| compound | space group | system | method | remark | result | lab value |
|---|---|---|---|---|---|---|
| Lu<sub>2</sub>Si<sub>4</sub>TaNbO<sub>16</sub> | P-4m2, no. 115 | - | PBEsol | - | mean electron mass 1.84 electron masses | - |
| high cristobalite (SiO<sub>2</sub>) | - | - | HSE06+D3(BJ) | - | theoretical band gap 7.1 eV | SiO2 (amorphous, fused silica): band gap 9.0 eV (298 K) |
| CrSi2-type TaGe<sub>2</sub> | - | - | PBEsol | - | density of states within about 0.2 eV of the Fermi level 0.384 states/eV per atom | - |
| Al<sub>2</sub>AsSb | P1, no. 1 | neutral vacancy on the Al sublattice (site 5 of 6), 24-atom cell, from the pure elements | MACE-MPA-0 (machine-learned potential) | - | defect formation energy 2.2 eV | - |
| YVAl<sub>6</sub> | I4mm, no. 107 | (100) surface, 8.0 Å film | PBEsol | - | density of states within about 0.2 eV of the Fermi level 0.588 states/eV per atom | - |
| Bi4Sb4SeS5Te6 | Pm | - | LDA | - | theoretical band gap 0.3 eV | - |
| L10 PdNi | P4/mmm, no. 123 | (110) surface, 11.3 Å film | r2SCAN+rVV10 | doubtful: it includes the strain energy of another functional's geometry | surface energy 2.2 J/m² | - |
| AgSO3F | C2/m | sheet, 2 layers | PBE+D3(BJ) | - | theoretical smallest direct gap 2.177 eV | - |
| MgZn4S5 | R3m | (11-20) surface, 3.9 Å film | HSEsol | - | theoretical smallest direct gap 4.154 eV | - |
| NiPS<sub>3</sub> | C2/m, no. 12 | - | rVV10 | - | largest spin moment on one atom 1.178 μB | ordered moment 1.05 μB (monoclinic layered honeycomb, for Ni, quoted from earlier experiment) |
| 9R-ZnS | - | (11-20) surface, 3.8 Å film | HSE06 | - | theoretical smallest direct gap 4.232 eV | bulk ZnS (β, F-43m): band gap 3.6 eV (0 K) |
| BeCdSn<sub>2</sub>P<sub>4</sub> | I-4, no. 82 | - | HSE06@PBE | - | theoretical smallest direct gap 1.526 eV | - |
| BiBa<sub>3</sub>N | P6<sub>3</sub>/mmc, no. 194 | Al at the Bi position, 16.7% Al | PBEsol | doubtful | theoretical gap between filled and empty levels 0.000 eV | - |
| Nb2WMoS8 | Pmm2 | P substituting for S (next to 1 Nb and 2 W), 1 in 16 | PBE+D3(BJ) | - | substitution energy 1.9 eV | - |
| BaNi<sub>2</sub>As<sub>2</sub> | C2/m, no. 12 | (001) surface, 11.8 Å film | PBE | - | surface energy 0.6 J/m² | - |
| Ta<sub>2</sub>O<sub>5</sub> | Cmmm, no. 65 | (010) surface, 13.0 Å film | PBEsol | - | ionization potential 5.6 eV | - |
| ScGa<sub>2</sub>PO<sub>7</sub> | Cm, no. 8 | - | HSE06 | - | theoretical band gap 6.1 eV | - |
| Zr<sub>2</sub>GeSiO<sub>8</sub> | I-4, no. 82 | neutral vacancy on the O sublattice (next to 1 Ge), 24-atom cell, from the pure elements | PBEsol | - | defect formation energy 3.9 eV | - |
| ScSbTe<sub>3</sub> | - | Pb at the Sc position in a sheet, 1 in 4 | MACE-MPA-0+D3(BJ) (machine-learned potential) | - | substitution energy 2.4 eV | - |
| osbornite (TiN) | - | (001) surface, 14.7 Å film | r2SCAN | - | work function 2.7 eV | TiN (Fm-3m): work function 4.6 eV |
| Sc2Ge2Se2S3 | P3m1 | - | LDA | - | bulk modulus 50 GPa | - |
| Hf<sub>3</sub>S<sub>2</sub>Se<sub>2</sub>Te<sub>2</sub> | - | neutral vacancy on the Hf sublattice (next to 1 S, 3 Se and 2 Te) in a sheet, 27-atom cell | PBEsol | - | work function 5.7 eV | - |
| dhcp Al | P6<sub>3</sub>/mmc, no. 194 | (0001) surface, 11.6 Å film | r2SCAN | - | work function 4.2 eV | Al (phase not stated): work function 4.28 eV (electrode, literature value used for barrier calculation) |
| Ti<sub>2</sub>NbMoN<sub>4</sub> | P-3m1, no. 164 | Sb at the Mo position, 1 in 4 | r2SCAN | - | substitution energy 5.0 eV | - |